First-principles data

| Formula | Space group | Case | Functional | Result | experimental value |
|---|---|---|---|---|---|
| SnTiO$_4$ | I$\bar{4}$m2 | - | SCAN+rVV10 | energy of mixing ΔE$_{mix}$ (reference states: TiO$_2$ and SnO$_2$, both in space group I41/amd) 37.77 meV/atom | - |
| alpha-Sn | Fd$\bar{3}$m | +1.6% uniaxial strain along [001] | TM | volume per atom 34.5 Å³ per atom | unstrained Sn (Fd-3m): volume 34.19 Å³/atom (diffraction) |